DFT results

O4 Si1 Sn1 [Cmmm] by PBE0@PBE => calculated smallest direct gap 4.782 eV
tetragonal BaO2 [I4/mmm] by PBEsol => calculated smallest direct gap 2.093 eV
Mg3 Sb2 [P-3m1], under 4 GPa pressure by HSE06@PBE => calculated smallest direct gap 1.800 eV
SrGaGeH [P3m1] by PBE => calculated smallest direct gap 0.535 eV
zinc-blende AlAs [F-43m], -2.25% biaxial strain in the (001) plane by GW (G₀W₀@PBE) => calculated smallest direct gap 3.094 eV [expt.: unstrained AlAs (zincblende, F-43m): smallest direct gap 3.14 eV (300 K, transmission)]
B3 AlP by LDA => calculated smallest direct gap 3.233 eV [expt.: smallest direct gap 3.62 eV]
cubic HgF2 by HSE06@PBE => calculated smallest direct gap 2.969 eV
K2Te [Fm-3m], -2% biaxial strain in the (001) plane by GW (G₀W₀@PBEsol) => calculated smallest direct gap 3.768 eV
rhombohedral KNbO3 [R3m], (0001) plane strained biaxially by -2.25% by GW (G₀W₀@PBE) => calculated smallest direct gap 4.021 eV
AlBNP [P3m1], +0.8% biaxial strain in the (0001) plane by GW (G₀W₀@PBE) => calculated smallest direct gap 2.357 eV
3C-SiC by r2SCAN => calculated smallest direct gap 5.075 eV [expt.: smallest direct gap 6.0 eV (3C, 298 K)]
rutile MgF2 [P4_2/mnm] by PBEsol => calculated smallest direct gap 6.879 eV [expt.: optical gap 11.8 eV (single crystal, approximate one-photon absorption edge)]
antifluorite Na2S [Fm-3m], +2% (001) biaxial strain, out-of-plane dimension fixed by HSE06@PBE => calculated smallest direct gap 3.329 eV
B2 N1 P1 [P-4m2] by HSE03 => calculated smallest direct gap 1.062 eV
Mg1 Te2 Zn1 [P3m1] by r²SCANh => calculated smallest direct gap 2.419 eV
Hg1 O2 Sr1 [R-3m] by HSE06@PBE => calculated smallest direct gap 4.314 eV
calcite CaCO3, under 5 GPa pressure by HSE06@PBE => calculated smallest direct gap 7.438 eV
As1 Ba1 Li1 [P-6m2], under 1 GPa pressure by HSE06@PBE => calculated smallest direct gap 1.224 eV
Ru1 Se2 [Pnnm] by PBE => calculated smallest direct gap 1.143 eV
hexagonal CdS by PBE0@PBE => calculated smallest direct gap 2.826 eV [expt.: band gap 2.5 eV (wurtzite, bulk)]
Lu1 Nb1 O4 [I4_1/amd] by PBE0 => calculated smallest direct gap 6.362 eV
C1 Li1 [Immm], under 8 GPa pressure by GW (G₀W₀@PBEsol) => calculated smallest direct gap 5.305 eV
cubic Cs2AgBiBr6, under 3 GPa pressure by MS2 => calculated smallest direct gap 2.462 eV [expt.: Cs2AgBiBr6 (Fm-3m): smallest direct gap 2.5 eV (film, optical absorption)]
C2 Ca1 Cd1 O6 [R-3], at the lattice parameters of CaMgC2O6 by HSE06@PBE => calculated smallest direct gap 7.051 eV